Computed values

DFT (r2SCAN) run on Ta2W6CoAl (space group Cmmm) finished: formation energy per atom = -0.09 eV per atom
DFT (r2SCAN) run on rhombohedral AuTaTiN (space group R-3m), (0001) slab (remark: on (0001), next to Au) finished: r2SCAN activation energy for dissociation of adsorbed H2O = 1.60 eV, dissociative adsorption barrier of gas-phase H2O (r2SCAN) = 1.31 eV, final-state energy for H2O dissociation onto adjacent sites (r2SCAN) = 0.86 eV, DFT-r2SCAN transition-state energy for bond cleavage in H2O = 1.31 eV
DFT (PBEsol) run on orthorhombic Hf8Sc12CsB4S18 (space group Pmm2) finished: magnetic moment = 0.00 μB per atom
DFT (r2SCAN) run on monoclinic NiCoMnGe (space group P2_1/m) finished: density = 8.44 g/cm^3, energy above the convex hull of competing phases = 49 meV/atom, cohesive energy = 4.38 eV per atom, DOS at the Fermi level = 0.49 per eV per atom
r²SCAN+rVV10 run on perovskite CdCsF3 finished: shear modulus μ = 30 GPa, E-modulus = 78 GPa [expt.: shear modulus = 28.04 GPa (cubic perovskite, 298 K, Hill average of single-crystal elastic constants, ultrasonic pulse)]
DFT (r2SCAN) run on triclinic CrNa2Ge8Te11 (space group P1) finished: maximum local magnetic moment = 3.19 μB, saturation magnetization = 0.04 T, magnitude of the spin polarisation P at the Fermi energy = 39 %, E(lowest non-FM order) − E(FM) = 18 meV per magnetic atom
DFT (r2SCAN) run on orthorhombic AlInAu2Th (space group Pnma) finished: density = 11.60 g/cm^3, energy above the convex hull of competing phases = 64 meV/atom, cohesive energy = 4.38 eV per atom, DOS at the Fermi level = 0.50 per eV per atom
r²SCAN+rVV10 run on Pr3RhTe4 (space group I-42d), (100) surface finished: surface formation energy = 0.87 J m-2
DFT (r2SCAN) run on trigonal Hf7B10N2 (space group P-3m1), (0001) slab finished: surface formation energy = 2.78 J m-2
r²SCAN+rVV10 run on monoclinic SnZn26Te27 (space group Cm), (11-1) slab finished: surface formation energy = 0.45 J m-2
evGW0 run on monoclinic TaLaO4 (space group C2/c) finished: theoretical VBM–CBM gap = 6.61 eV
DFT (r2SCAN) run on triclinic Nd5NSe4 (space group P-1), (103) slab finished: surface formation energy = 0.60 J m-2
r²SCAN+rVV10 run on orthorhombic LiO2 finished: E(lowest non-FM order) − E(FM) = -19.9 meV per magnetic atom
r²SCAN+rVV10 run on La5RhTe4 (space group R-3m) finished: compression modulus = 59 GPa
the study of doping limits (r²SCAN+rVV10, against HSE06's band edges) run on monoclinic InTe (space group C2/m) finished: E_pin(p-type) − E_VBM = -0.50 eV
r²SCAN+rVV10 run on rhombohedral HgBa2Na2Po2Te (space group R-3m) finished: shear modulus μ = 16 GPa, E-modulus = 39 GPa
hybrid DFT (HSE06) run on monoclinic Tb2KI7 (space group C2/m) (remark: 4f levels left out) finished: theoretical VBM–CBM gap = 2.89 eV
DFT (r2SCAN) run on monoclinic PtSrSiO5 (space group C2/c) finished: theoretical smallest direct band-gap energy Eg,dir = 0.74 eV
DFT (r2SCAN) run on monoclinic PtPdRb2 (space group P2_1/m) finished: theoretical VBM–CBM gap = 0.00 eV
hybrid DFT (HSE06) run on Y12AgNb3O28 (space group P2) finished: theoretical fundamental gap including spin–orbit effects = 1.78 eV, density = 5.46 g/cm^3, energy above the convex hull of competing phases = 65 meV/atom
DFT (r2SCAN) run on cubic Mg3Sr3Sb4 (space group I-43d), (100) slab (remark: perhaps lowered by a distortion) finished: surface formation energy = 0.40 J m-2
an estimate of Ce³⁺'s light (r²SCAN+U ΔSCF and a learned potential's force constants, scaled to measurement) run on La2MgAl2O7 (space group P-421m) finished: estimated Eem (Ce³⁺, 5d→4f) = 3.10 eV
r²SCAN+U ΔSCF, scaled to measurement run on tetragonal KBa2O5As (space group I4/mcm) (remark: in a strongly distorted host) finished: est. first 4f-to-5d transition energy of Ce(III) in absorption = 2.77 eV
DFT (r2SCAN) run on rhombohedral CsTiO4H3 (space group R-3m), (0001) slab finished: surface formation energy = 0.20 J m-2